{"formula": "In2AlP2Sb", "sg": "No. 107", "xc": "PBE", "formation energy [eV per atom]": 0.0}
{"formula": "Pb7S5Te2", "sg": "No. 2", "case": "Li_Pb (next to 5 S and 1 Te), 1 in 14", "xc": "PBE", "calculated widest gap near the Fermi level [eV]": 0.349, "calculated gap between filled and empty levels [eV]": 0.000}
{"formula": "LaNiBN", "sg": "No. 129", "xc": "r2SCAN", "volume [Å³ per atom]": 13, "experiment": "volume 13.29 Å³/atom (diffraction)"}
{"formula": "S-phase MgCuAl2", "case": "(001) surface plane, 3.5 Å film", "xc": "PBEsol", "mean distance to the nearest neighbour [Å]": 2.528, "distance between the film's outermost nuclei [Å]": 2.668, "shortest distance between two atoms [Å]": 2.491}
{"formula": "wurtzite CdTe", "sg": "No. 186", "case": "(11-20) surface plane, 6.9 Å film", "xc": "PBEsol", "mean distance to the nearest neighbour [Å]": 2.754, "distance between the film's outermost nuclei [Å]": 4.931, "shortest distance between two atoms [Å]": 2.734}
{"formula": "LaOI", "sg": "No. 129", "case": "two-dimensional structure, 1 layer", "xc": "HSE06", "ionization potential [eV]": 7.2}
{"formula": "HfSiO4", "sg": "No. 216", "case": "V_Hf[0], 24-atom cell", "xc": "PBE", "net spin moment of the cell [μB]": 4.003, "largest spin moment on one atom [μB]": 0.675}
{"formula": "BaPtSi3", "sg": "No. 107", "case": "(100) surface plane, 6.6 Å film", "xc": "PBE", "density of states within about 0.2 eV of the Fermi level [states/eV per atom]": 0.491}
{"formula": "ordered Hf1.5Ti1.5N2O3", "sg": "No. 8", "case": "Ti_Hf[0] (site 2 of 3), 48-atom cell, from the pure elements", "xc": "SevenNet-l3i5 (machine-learned potential)", "formation energy [eV]": 1.0}
{"formula": "InGaZnO4", "sg": "No. 74", "case": "O_i[0], 28-atom cell, from the pure elements", "xc": "PBE", "remark": "doubtful: it includes the strain energy of another functional's geometry", "formation energy [eV]": 2.1}
{"formula": "KNi2Se2", "sg": "No. 139", "case": "(100) surface plane, 7.7 Å film", "xc": "LDA", "remark": "doubtful: it includes the strain energy of another functional's geometry", "surface energy [J/m²]": 0.5}
{"formula": "Sc2Ge2Se5", "sg": "No. 164", "xc": "rev-vdW-DF2", "volume [Å³ per atom]": 23}